Calculated properties

compound  symmetry  case  expt.  theory  remark  result
NbPd  Pmma, no. 51  -  -  PBEsol  -  V/N 15.8 Å3/atom
Mg4ZnCdS6  C2/m  at 10 GPa  -  PET-OMAD-S (machine-learned potential)  -  V/N 15.8 Å3/atom
CaMg2Sb2  P-3m1, no. 164  uniaxial strain ∥ [11-20]: +1%  unstrained CaMg2Sb2 (P-3m1): volume 28.51 Å³/atom (diffraction)  SG4  -  V/N 27.9 Å3/atom
LuPd4In  F-43m, no. 216  cell parameters taken from LuCu4In  -  LDA  -  density of states N(E) averaged over approximately EF ± 0.2 eV 0.479 states/eV per atom
Cu6Si2N  Fm-3m  -  -  r2SCAN  -  formation enthalpy 0.29 eV atom⁻¹
Hf2ZrC2  R-3m, no. 166  -  -  PET-OMAD-S (machine-learned potential)  -  C44 83.26 GPa; Poisson's ratio νH in the Hill approximation 0.237; vL (polycrystal) 5.291 km/s; transverse acoustic velocity vT in polycrystalline form 3.107 km/s; Debye temperature (elastic) 416.9 K
SrCaAu2Ga2  P-3m1, no. 164  -  -  HSE06  -  density of states N(E) averaged over approximately EF ± 0.2 eV 0.462 states/eV per atom
GaAlN2  Pmmn, no. 59  -2% isotropic strain within the (100) plane  -  evGW0@PBEsol  -  theoretical energy band gap 3.81 eV
Zn4Se2STe  I-42m  -  -  vdW-DF3-opt1  -  V/N 22.9 Å3/atom
Cu2CoSiS4  Pc, no. 7  -  -  PET-OMat-S (machine-learned potential)  not the ground state; without LO-TO splitting  highest Γ-point phonon frequency 467 cm^-1
Mg2Zr3TiO10  Cm  -  -  rigid-ion Morse (force field)  -  bulk modulus 161 GPa
MgMn2Au2Sn  Imm2, no. 44  -  -  r2SCAN+rVV10  not the ground state  magnetization M 1.40 μB/atom
ZrHfNiSi3  Amm2, no. 38  -  -  HSE06  without LO-TO splitting  highest Γ-point phonon frequency 378 cm^-1
Rb2SrOsO6  Fm-3m, no. 225  cell parameters taken from K2SrOsO6  -  MACE-MPA-0 (machine-learned potential)  -  min. optical phonon freq. at Γ (imag. as negative) 37.75 cm^-1
InGa4Sb5  Imm2, no. 44  -  -  PBEsol  -  Debye temperature (elastic) 240.0 K
ZrPtSn  F-43m, no. 216  uniaxial strain ∥ [001]: -3%  -  BEEF-vdW  -  min. optical phonon freq. at Γ (imag. as negative) 159.3 cm^-1
InAlAsSb  Pmm2, no. 25  uniaxial strain ∥ [010]: +1.2%  -  MACE-MPA-0 (machine-learned potential)  without LO-TO splitting  highest Γ-point phonon frequency 310 cm^-1
Ti3Zr  Pmm2  -  Ti0.75Zr0.25 (alloy, α (hcp), P63/mmc): band gap 0 eV (a metal, no gap)  HSE06  -  theoretical energy band gap 0.00 eV
TaZnNi  P6_3/mmc, no. 194  -  -  PBEsol  -  bulk modulus 199 GPa
Li2Al2Se3Te  C2, no. 5  -  -  r2SCAN  -  density 3.616 g/cm³; mean nearest-neighbor separation 2.466 Å; a 12.42 Å; unit-cell edge length b 5.950 Å; c 6.067 Å; angle β between the conventional lattice vectors a and c 117.7 degrees
Sc4PAsBiSb  P2/m  -  -  HSE06  -  theoretical energy band gap 0.00 eV
La2PdIrIn4  Amm2, no. 38  -  -  PBEsol  -  vL (polycrystal) 3.674 km/s; transverse acoustic velocity vT in polycrystalline form 1.764 km/s; Debye temperature (elastic) 208.2 K
Cd4S3Te  Cm, no. 8  -  -  N12  -  bulk modulus 52 GPa
B7P4Sb3  R3m, no. 160  -  -  HSE06  -  theoretical energy band gap 0.72 eV